argutite (GeO2) by GW (G₀W₀@PBE) -> calculated band-gap energy 3.06 eV [measured: band gap 4.6 eV (rutile, single crystal, spectroscopic ellipsometry)]
ZnCd6S7 (No. 8) by PET-OMAD-S (machine-learned potential) -> bulk modulus K 61 GPa
TiTaC2 (Pmm2) by DFT-PBEsol -> near-Fermi-level density of states (DOS, window half-width ≈ 0.2 eV) 0.820 states/eV per atom, average band velocity magnitude at EF 2.762 10⁵ m/s
AlPtTa6 (No. 200) by PET-OMat-S (machine-learned potential) -> lowest zone-centre optic mode frequency (negative when imaginary) 71.13 cm⁻¹